Calculated properties

In the lab, the interface of SrTiO3 with BaTiO3 shows a valence band offset of 0 eV (in size).
Task: estimate the r2SCAN+rVV10 with HSE06 band edges result for Pm-3m SrTiO3(100) on P4mm BaTiO3(100).
Answer: valence band offset of SrTiO3 with respect to BaTiO3 -0.000972 eV and conduction band offset of SrTiO3 with respect to BaTiO3 0.0502 eV

Q: What does r2SCAN+rVV10 give for LaPd3 (110) (Pm-3m) on top of BAs (110) (F-43m) (remark: this method failed a lab check: work of separation)?
A: The ideal work of separation (W_sep) is 2.22 J m-2.

Task: estimate the r2SCAN+rVV10 with HSE06 band edges result for YTaO4 (001) (P2/c) on a CaF2 (110) (Fm-3m) substrate, coincidence cell 2.
Answer: valence band offset of YTaO4 with respect to CaF2 2.18 eV and conduction band offset of YTaO4 with respect to CaF2 -1.68 eV

Task: estimate the r2SCAN+rVV10 with HSE06 band edges result for a RuAl (110) (Pm-3m) contact to SrAl4O7 (001) (C2/c) (remark: this method failed a lab check: a barrier's change between two metals on one substrate).
Answer: n-SBH 2.15 eV and p-SBH 3.44 eV

Task: estimate the DFT-r2SCAN result for CsBaZn[B(OH)4]F4 (space group I-4, no. 82).
Answer: bulk modulus B 37 GPa

Task: estimate the r2SCAN+rVV10 result for VH2 (111) (Fm-3m) on top of Si (111) (Fd-3m).
Answer: minimum interfacial distance 2.11 angstrom

Q: What does r2SCAN+rVV10 give for ZrAl3 (001) (I4/mmm) on top of CdF2 (111) (Fm-3m) (remark: this method failed a lab check: work of separation)?
A: The ideal work of separation (W_sep) is 1.42 J m-2.

Task: estimate the r2SCAN+rVV10 result for P42/mnm GeO2(100) on P21/c ZrO2(110).
Answer: ideal work of separation (W_sep) 0.870 J m-2, minimum interfacial distance 1.81 angstrom and dipole-induced potential shift at the interface 1.99 eV

Task: estimate the r2SCAN+rVV10 with HSE06 band edges result for a Ru5Si3 (100) (Pbam) contact to AlN (10-10) (P63mc) (remark: this method failed a lab check: a barrier's change between two metals on one substrate).
Answer: n-SBH 3.15 eV and p-SBH 2.49 eV

Task: estimate the r2SCAN+rVV10 with HSE06 band edges result for AgI (111)A (F-43m) on a TeO2 (100) (P41212) substrate, coincidence cell 3.
Answer: valence band offset of AgI with respect to TeO2 1.42 eV and conduction band offset of AgI with respect to TeO2 -0.431 eV

Task: estimate the HSE06 with r2SCAN's spin-orbit shift result for a bilayer with MoTeSe on top of HfSSe.
Answer: calculated band gap of HfSSe 1.41 eV and calculated band gap of MoTeSe 1.59 eV

Task: estimate the DFT-r2SCAN result for Ta3CoB5 (space group Amm2, no. 38).
Answer: smallest commensurate supercell area on ZnO(0001) with strain ≤ 2% 91 Å² and misfit strain for the best simple lattice match to ZnO(0001) 3.2 %

Task: estimate the r2SCAN+rVV10 result for CaO (100) (Fm-3m) on top of Na2PtO2 (010) (Immm), coincidence cell 2.
Answer: ideal work of separation (W_sep) 0.641 J m-2, minimum interfacial distance 2.55 angstrom and dipole-induced potential shift at the interface -0.280 eV

Q: What does r2SCAN+rVV10 with HSE06 band edges give for CaSe (100) (Fm-3m) on a SiSe2 (010) (Ibam) substrate?
A: The valence band offset of CaSe with respect to SiSe2 is 1.50 eV and the conduction band offset of CaSe with respect to SiSe2 is 1.69 eV.

Q: What does r2SCAN+rVV10 give for YZn (100) (Pm-3m) on top of LiCl (100) (Fm-3m), coincidence cell 2 (remark: this method failed a lab check: work of separation)?
A: The ideal work of separation (W_sep) is 0.589 J m-2.

Q: What does r2SCAN+rVV10 give for TiN (100) (Fm-3m) on top of Hf2Si (001) (I4/mcm)?
A: The ideal work of separation (W_sep) is 3.28 J m-2, the minimum interfacial distance is 2.24 angstrom and the contact potential is -1.52 eV.

Task: estimate the r2SCAN+rVV10 result for P63/mmc Co(10-10) on P4/nmm BiOBr(001).
Answer: minimum interfacial distance 2.48 angstrom and dipole-induced potential shift at the interface 0.345 eV

Q: What does r2SCAN+rVV10 with HSE06 band edges give for a Co2Al9 (001) (P21/c) contact to TiO2 (110) (P42/mnm) (remark: this method failed a lab check: a barrier's change between two metals on one substrate)?
A: The n-SBH is 0.384 eV and the p-SBH is 2.99 eV.

Task: estimate the r2SCAN+rVV10 with HSE06 band edges result for P42/mnm MgF2(110) on I41/amd ScVO4(100).
Answer: valence band offset of MgF2 with respect to ScVO4 -2.37 eV and conduction band offset of MgF2 with respect to ScVO4 3.12 eV

Task: estimate the r2SCAN+rVV10 with HSE06 band edges result for a PtSe2 (0001) (P-3m1) contact to KLaTe2 (0001) (R-3m), coincidence cell 2 (remark: this method failed a lab check: a barrier's change between two metals on one substrate).
Answer: n-SBH 2.03 eV and p-SBH -0.0722 eV

Task: estimate the r2SCAN+rVV10 with HSE06 band edges result for a LaPd3 (100) (Pm-3m) contact to MgO (100) (Fm-3m) (remark: this method failed a lab check: a barrier's change between two metals on one substrate).
Answer: n-SBH 3.71 eV and p-SBH 2.99 eV

Q: What does r2SCAN+rVV10 give for Y5Si3 (10-10) (P63/mcm) on top of MoTe2 (001) (P21/m)?
A: The ideal work of separation (W_sep) is 1.58 J m-2, the minimum interfacial distance is 2.94 angstrom and the contact potential is -1.76 eV.

As measured, InAs (F-43m) has a volume of 27.79 Å³/atom (diffraction).
Task: estimate the DFT-r2SCAN result for rocksalt InAs.
Answer: average volume per atom 23.0 Å³/atom

Q: What does HSE06 + spin-orbit coupling give for the Hg0.375Cd0.625S0.3125Te0.6875/Hg0.375Cd0.625Se0.5625Te0.4375 heterojunction on CdTe(001)?
A: The conduction band offset of Hg0.375Cd0.625Se0.5625Te0.4375 with respect to Hg0.375Cd0.625S0.3125Te0.6875 is -0.133 eV, the valence band offset of Hg0.375Cd0.625S0.3125Te0.6875 with respect to Hg0.375Cd0.625Se0.5625Te0.4375 is 0.0773 eV, the calculated band gap of Hg0.375Cd0.625S0.3125Te0.6875 is 0.472 eV and the calculated band gap of Hg0.375Cd0.625Se0.5625Te0.4375 is 0.416 eV.